CaZn2P2 (space group P-3m1) (+1.5% uniaxial strain along [11-20]) was studied in HSE06, where its calculated minimum direct band gap equals 1.807 eV.
Within r2SCAN, ZnIn4N4S (space group R3m) (+1% biaxial strain in the (0001) plane) is found to have a cell length a of 3.612 Å, a lattice parameter c of 43.85 Å, a density of 6.162 g/cm3, an average nearest-neighbor distance of 2.149 Å, a minimum first-shell distance around N of 1.952 Å and a longest center-to-vertex distance in the N coordination polyhedron of 2.195 Å.
LaPtZnAl2 (space group I4mm) was studied in HSEsol+SOC, where its average volume per atom equals 19.5 Å^3/atom.
orthorhombic silver(I) sulfate was studied in SCAN+rVV10, where its calculated band-gap energy equals 1.44 eV. In experiments on Ag2SO4 (Fddd), the band gap is 3.86 eV (orthorhombic, powder, 300 K, UV-vis-NIR diffuse reflectance).
Within revM06, AgHg2GaTe4 (space group I-42m) is found to have a calculated band-gap energy of 1.93 eV.
MnNi4 (space group Immm) was studied in PBEsol, where its magnetization M equals 0.96 μ_B/atom. In experiments on Ni0.8Mn0.2 (alloy), the saturation moment per atom is 0.43 μB (96 K, at elevated temperature, not extrapolated to 0 K, magnetization).
Cs3AsS3 (space group R3m) was studied in PBEsol, where its CBM effective mass equals 0.56 m0.
Within SevenNet-l3i5 (machine-learned potential), L12 niobium trialuminide (remark: without LO-TO splitting) is found to have a highest Γ-point phonon frequency of 282 cm⁻¹.